- In2Te [P-3m1]: r2SCAN+rVV10 mean atomic volume 30.1 Å³/atom
- MgSnVO₃F₃ [No. 31]: r²SCAN mean atomic volume 11.4 Å³/atom
- TiTa₃ [No. 225]: r²SCAN mean atomic volume 17.9 Å³/atom
- Zr6CBr12 [R-3]: r²SCAN mean atomic volume 27.2 Å³/atom
- Ra₃GaN₃ [No. 63]: r²SCAN mean atomic volume 23.7 Å³/atom
- CdGeS [No. 44]: r2SCAN+rVV10 mean atomic volume 24.2 Å³/atom
- Ag₂Ti₂VO₆(PO₄) [No. 33]: r2SCAN+rVV10 mean atomic volume 13.1 Å³/atom
- Mg₆CdO₇ [No. 166]: HSE06 mean atomic volume 9.8 Å³/atom
- CuCl₂ [No. 61]: r²SCAN mean atomic volume 22.3 Å³/atom; vs lab value: CuCl2 (C2/m): volume 21.92 Å³/atom (diffraction)
- Ni₂FeF₆ [No. 136]: r2SCAN+U mean atomic volume 11.5 Å³/atom
- Ba2Al6SnTe12 [C2]: r²SCAN mean atomic volume 35.1 Å³/atom
- AgAlSe₂ [No. 33]: r2SCAN+rVV10 mean atomic volume 24.4 Å³/atom; vs lab value: AgAlSe2 (I-42d): volume 23.83 Å³/atom (diffraction)